{"compound": "TiFeCo2", "space_group": "Fm-3m", "system": "transition: Curie", "method": "PBE force theorem, mean field", "MFA Curie temperature from force-theorem Jij [K]": 1418}
{"compound": "α-As2Te3", "method": "PBE", "E_form [eV/atom]": -0.01, "experiment": "formation enthalpy -9 kcal/mol (298 K)"}
{"compound": "CsCuF3", "space_group": "I4/mcm", "method": "HSE06", "maximum local magnetic moment [Bohr magnetons]": 0.79, "spontaneous magnetization [T]": 0.00, "energy by which FM order is favored over the best competing order [meV per magnetic atom]": -37}
{"compound": "LaMnPt", "space_group": "Pnma", "method": "r2SCAN", "total magnetic moment per atom [μB per atom]": 0.00}
{"compound": "LaY3P4", "space_group": "C2/m", "method": "r²SCAN+rVV10", "E_form [eV/atom]": -1.85}
{"compound": "Fe5O5F3", "space_group": "P1", "method": "r²SCAN+U", "V/N [Å³/atom]": 11.9}
{"compound": "La2Rh3Sn5", "space_group": "Ibam", "method": "PBE", "total magnetic moment per atom [μB per atom]": 0.00}
{"compound": "Mn3B10", "space_group": "C2/m", "method": "r2SCAN", "V/N [Å³/atom]": 7.4}
{"compound": "LaPtGa", "space_group": "P213", "method": "r2SCAN", "theoretical density [g/cm^3]": 9.32, "ΔE vs. competing phases [meV/atom]": 50, "atomization energy per atom [eV/atom]": 5.22, "N(EF) [per eV per atom]": 0.41}
{"compound": "K3V4F13", "space_group": "I4/mmm", "method": "r²SCAN+U", "calculated band-gap energy [eV]": 0.47}
{"compound": "Sr4Ni2Ti2O11", "space_group": "P4/mmm", "method": "r2SCAN", "maximum local magnetic moment [Bohr magnetons]": 0.25, "spontaneous magnetization [T]": 0.02, "absolute spin polarisation at the Fermi level [%]": 91, "energy by which FM order is favored over the best competing order [meV per magnetic atom]": -11}
{"compound": "Cs3U3Se2S4", "space_group": "C2/m", "method": "PBE", "theoretical density [g/cm^3]": 6.27, "ΔE vs. competing phases [meV/atom]": 3, "atomization energy per atom [eV/atom]": 4.51, "N(EF) [per eV per atom]": 1.06}
{"compound": "KSi3O5N", "space_group": "P21", "method": "r2SCAN", "E_form [eV/atom]": -2.57}
{"compound": "Ba4Mn3SnO12", "space_group": "R-3m", "method": "r²SCAN+U", "E_form [eV/atom]": -2.54}
{"compound": "Zr3VAs5", "space_group": "P63/mcm", "method": "r2SCAN", "theoretical density [g/cm^3]": 7.06, "ΔE vs. competing phases [meV/atom]": 220, "atomization energy per atom [eV/atom]": 4.85, "N(EF) [per eV per atom]": 0.37}
{"compound": "rock-salt LuN", "method": "PBE", "V/N [Å³/atom]": 13.5, "experiment": "volume 13.53 Å³/atom (diffraction)"}
{"compound": "MgZn3S4", "space_group": "P-43m", "method": "DD-RSH-CAM with spin-orbit coupling", "calculated band-gap energy [eV]": 4.34, "experiment": "Zn0.75Mg0.25S (alloy, P63mc): band gap 3.95 eV (film, 300 K, optical transmission)"}
{"compound": "Sc2Pt2Ge", "space_group": "P4/mbm", "method": "r2SCAN", "E_form [eV/atom]": -1.04}
{"compound": "KTiF4", "space_group": "P4/mmm", "method": "HSE06+D3", "calculated minimum vertical gap between the valence and conduction bands [eV]": 3.28, "theoretical density [g/cm^3]": 2.73}
{"compound": "K2CuAlC6", "space_group": "Imma", "method": "r2SCAN", "total magnetic moment per atom [μB per atom]": 0.00}
{"compound": "VCo2", "space_group": "Pnma", "method": "PBEsol", "theoretical density [g/cm^3]": 8.69, "N(EF) [per eV per atom]": 1.05}
{"compound": "AgAuSe", "space_group": "Fddd", "method": "r²SCAN+rVV10", "V/N [Å³/atom]": 22.5}
{"compound": "Y2MnFe3S6", "space_group": "C2/m", "method": "r2SCAN", "calculated minimum vertical gap between the valence and conduction bands [eV]": 0.20}
{"compound": "Fe8GeSi3O16", "space_group": "P-4m2", "method": "r²SCAN+U", "total magnetic moment per atom [μB per atom]": 0.00}